Computed values

IrAu (Pm3̄m, #221) was studied in BLYP (remark: doubtful), where its Fermi velocity averaged over the Fermi surface equals 3.258 10⁵ m/s.
Within SevenNet-0 (machine-learned potential), InGaScAlS₆ (Cm, #8) is found to have an enthalpy of formation of -0.95 eV/atom.
C (Fd-3m) (-0.5% biaxial strain in the (001) plane) was studied in PET-MAD-S 1.6 (machine-learned potential), where its E_strain equals 1.038 meV per atom and its mean in-plane normal stress in the tension-positive convention equals -5.770 GPa.
Within DFT (PBE), CsCl-type AuCd is found to have a volume of 19.4 Å3/atom. Experimentally, it has a volume of 18.30 Å³/atom (diffraction).
GaAlO₃ (R3m, #160) (biaxial ε_∥ = +0.8%, (112̄0) plane) was studied in DFT (PBE), where its volume equals 10.0 Å3/atom.
Al2NBr (P-6m2) was studied in r2SCAN+rVV10, where its near-Fermi-level density of states (DOS, window half-width ≈ 0.2 eV) equals 0.094 states/eV per atom.
PtAgCuAl (Pmmm) was studied in WC, where its volume equals 14.3 Å3/atom.
Sr₂Co₂O₅ (P4/mmm, #123) (NM calculation) was studied in DFT (r2SCAN), where its near-Fermi-level density of states (DOS, window half-width ≈ 0.2 eV) equals 1.380 states/eV per atom and its total energy with respect to the ferromagnetically initialised solution equals 905.8 meV per Co atom.
Within DFT (PBE), gamma-Ni (-0.75% uniaxial strain parallel to [110]) is found to have a magnetization M of 0.67 μB per atom. In experiments on unstrained Ni (fcc, Fm-3m), the saturation moment per atom is 0.6 μB.
Within DFT (PBEsol), LaPt₄In (F4̄3m, #216) (biaxial ε_∥ = +0.5%, (001) plane) is found to have a theoretical bandgap energy of 0.00 eV.
Within DFT (PBEsol), In₂PSb (P3m1, #156) is found to have a volume of 29.7 Å3/atom.
HfZr₂O₆ (I4/mmm, #139) (at 3 GPa) was studied in DFT (PBE), where its theoretical bandgap energy equals 3.45 eV.